crystal; symmetry; case; theory; remark; result; observed
Fr2MnCl4; I4/mmm; Se substituting for Cl (next to 2 Mn), 1 in 16; GGA-PBEsol; doubtful; "total magnetic moment per cell 0.000 μ_B; maximum spin magnetic moment on a single atom 4.347 μ_B"; -
RbNa4I5; C2/m; (010) surface, 9.3 Å film; HSE03; -; IP 6.1 eV; -
Pb2SeTe; P4/nmm; (001) surface, 12.6 Å film; HSE12; -; calculated energy gap 1.3 eV; bulk PbSe0.5Te0.5 (alloy, Fm-3m): band gap 0.3 eV (300 K, optical gap)
Cu1 Mn1 Ni3 Pd4; Fmm2; -; MACE-MPA-0 (machine-learned potential); -; "arithmetic mean of the Voigt and Reuss shear moduli 65.18 GPa; aggregate Young's modulus Y (VRH) 172.2 GPa; highest zone-center phonon frequency of the computed cell 237.1 1/cm; ΔH_mix relative to MnPd4Cu4 (I4/mmm) and MnPd4Ni4 (I4/mmm) 3.180 meV/atom; Hill-averaged Poisson ratio 0.321; longitudinal sound speed in the polycrystalline material 5.006 km s⁻¹"; -